We ran GW (G0W0@HSE06) on calcite calcium carbonate and found that its calculated E_g (direct) is 9.039 eV.
We ran DFT-HSE06 on Ba4AsSe2I in P2/m and found that its calculated E_g (direct) is 0.994 eV.
We ran DFT-r2SCAN on As1 Lu1 S2 in Cm, #8 and found that its calculated E_g (direct) is 1.405 eV.
We ran vdW-DF3-opt2 on AgSiAs in R3m and found that its calculated E_g (direct) is 1.248 eV.
We ran PBEsol+D3 on BaLuO6Br in P312 (at 9 GPa) and found that its calculated E_g (direct) is 0.762 eV.
We ran LC-ωPBE on CoAs2 in P21/c (-0.5% uniaxial strain along [010]) and found that its calculated E_g (direct) is 3.894 eV. In the lab, unstrained CoAs2 (P21/c) shows a band gap of 0.35 eV (thermal gap, approximate).
We ran DD-r2SCANH on potassium scandium selenide (KScSe₂) in P3̄m1, #164 and found that its calculated E_g (direct) is 3.318 eV.
When HfTiO4 in Pmn21 (on the lattice of HfZrO4) is calculated with HSEsol, the calculated E_g (direct) is 2.687 eV.
When indium(II) sulfide in Pnnm, #58 is calculated with PBE0-1/3 (remark: doubtful: the result may owe much to the strain of another method's geometry), the calculated E_g (direct) is 3.784 eV. Experiment gives it a smallest direct gap of 2.58 eV (orthorhombic, single crystal, 10 K, optical absorption).
We ran DFT-r2SCAN on the K-Ca-Cd-Bi compound K₂CaCdBi₂ in P4̄m2, #115 and found that its calculated E_g (direct) is 0.523 eV.
We ran DFT-PBEsol on GaHCl in I4/mmm and found that its calculated E_g (direct) is 2.794 eV.
When PbSi2Ge2 in Cm (on the lattice of SnSi2Ge2) is calculated with DFT-HSE06, the calculated E_g (direct) is 0.469 eV.